Computed values

According to r²SCAN+D3(BJ), C3H6N8 (P-1, no. 2) has a mean atomic volume of 8.3 Å³ per atom. When C3H6N8 (P-1) is measured, the volume is 8.57 Å³/atom (150 K, diffraction).
At the rVV10 level, C1 S14 (R-3m, no. 166) (P = 3 GPa) shows a mean atomic volume of 22.1 Å³ per atom. As measured, C1 S14 (R-3m) at ambient pressure has a volume of 25.30 Å³/atom (diffraction).